Within GGA-PBEsol, LaTiSiGe2 (No. 119) is found to have a C33 of 109.0 GPa, a C44 of 58.71 GPa, an intraband plasma frequency ω_p (isotropic average) of 2.693 eV, an unscreened plasma energy in the basal plane of 2.943 eV, a free-carrier plasma energy in the c direction of 2.105 eV and a direction-averaged resistivity scaling figure of merit (ρ_0λ) of 17.73 10⁻¹⁶ Ω m².
Within GGA-PBEsol, CaMgS2O8 (No. 148) is found to have an average high-frequency dielectric constant of 2.872, a n_∞ (orientational average) of 1.695, a birefringence Δn (n_e − n_o) of -0.031 and a min. optical phonon freq. at Γ (imag. as negative) of 35.35 cm⁻¹.
Within revTPSS, Ba2CdH6 (P-3m1) is found to have a volume of 14 A^3/atom.
V2TaSn (Cmcm) (-2.25% biaxial strain in the (001) plane) was studied in GGA-PBEsol, where its volume equals 15 A^3/atom.
Within r²SCAN, RhAl3 (C2/c) is found to have an electrical resistivity at 300 K of 28 μΩ·cm.
Zr3S3Se2Te (P3m1) (-2.4% biaxial strain in the (0001) plane) was studied in r2SCAN+D3(BJ), where its electronic density of states near the Fermi level (within about 0.2 eV) equals 0.181 states/eV per atom, its energy relative to the unstrained structure equals 11.39 meV/atom and its mean in-plane stress σ_∥ (positive = tensile) equals -3.227 GPa.
Nb3Mo5 (No. 115) was studied in r²SCAN, where its volumetric mass density equals 9.615 g/cc, its mean distance to the closest neighbouring atom equals 2.764 Å, its lattice parameter a equals 4.525 Å, its c-axis length equals 6.397 Å and its mean Nb-site bond distance (CN = 8) equals 2.774 Å.
YZnGa5 (No. 123) was studied in r2SCAN+SOC, where its electronic density of states near the Fermi level (within about 0.2 eV) equals 0.289 states/eV per atom.
In experiments on unstrained SiO2 (C2/c), the volume is 12.67 Å³/atom (298 K, diffraction). Within r2SCAN+rVV10, moganite (SiO2) (C2/c) (-1.5% biaxial strain in the (100) plane) is found to have a volume of 12 A^3/atom.
NiAu2CuSn2 (Immm) (at 4 GPa) was studied in HSE06, where its computed band-gap energy equals 0.0 eV.
Within r²SCAN, CoPd5GeSi2 (No. 38) is found to have a formation enthalpy of -0.5 eV/atom.
PtPbSe (No. 29) was studied in PET-MAD-S 1.6 (machine-learned potential) (remark: without LO-TO splitting), where its ω_max(Γ) equals 194 cm⁻¹.
Within HSE06+D3(BJ), ordered In0.5Ga0.5S (No. 160) (uniaxial [0001] strain of +1%) (remark: without LO-TO splitting) is found to have an ω_max(Γ) of 350 cm⁻¹.
Ni3In (P63/mmc) (-0.8% uniaxial strain along [1-100]) was studied in GGA-PBEsol, where its electronic density of states near the Fermi level (within about 0.2 eV) equals 1.113 states/eV per atom, its near-E_F spin polarization equals -39.28 %, its largest local spin magnetic moment μ_spin equals 0.185 Bohr magnetons, its energy relative to the unstrained structure equals 0.441 meV/atom and its uniaxial stress (tension positive) equals -1.325 GPa.
Measurements on unstrained ZrO2 (P42/nmc) find a volume of 11.13 Å³/atom (diffraction). ZrO2 (P42/nmc) (-1% biaxial strain in the (100) plane) was studied in rigid-ion Morse (force field), where its volume equals 11 A^3/atom.
Within r2SCAN+rVV10, Ir4Ni (No. 166) is found to have an electronic density of states near the Fermi level (within about 0.2 eV) of 1.082 states/eV per atom.
ordered Zr0.5Ti0.5Te2 (No. 12) (uniaxial [100] strain of +1.2%) was studied in mBEEF, where its electronic density of states near the Fermi level (within about 0.2 eV) equals 0.316 states/eV per atom.
Within HISS, CsNaPdH2 (No. 107) is found to have a computed minimum direct energy gap of 1.882 eV.
In the lab, ScN (B1, Fm-3m) shows a density of 4.21 g/cm³. ScN (No. 187) was studied in r²SCAN, where its volumetric mass density equals 4.201 g/cc, its mean distance to the closest neighbouring atom equals 2.273 Å, its lattice parameter a equals 3.092 Å, its c-axis length equals 2.815 Å and its mean Sc-site bond distance (CN = 6) equals 2.273 Å.
InAl3N3P (P3m1) was studied in LDA, where its computed band-gap energy equals 0.0 eV.
CdPbTeO6 (No. 149) was studied in GGA-PBEsol, where its Voigt–Reuss–Hill shear modulus equals 38.35 GPa, its aggregate Young's modulus Y (VRH) equals 103.0 GPa, its C11 equals 220.9 GPa, its C12 equals 128.1 GPa and its C13 equals 64.09 GPa.
Within optB88-vdW, RbCdSbBr5Cl (No. 1) (remark: doubtful) is found to have an electron effective mass of 1.10 m₀.
Within optB88-vdW, ordered Zr0.5Ti0.5Se2 (No. 10) (uniaxial [010] strain of -2%) is found to have an electronic density of states near the Fermi level (within about 0.2 eV) of 0.212 states/eV per atom.
Within HSE06, Na2CO3 (No. 193) is found to have a computed band-gap energy of 6.3 eV.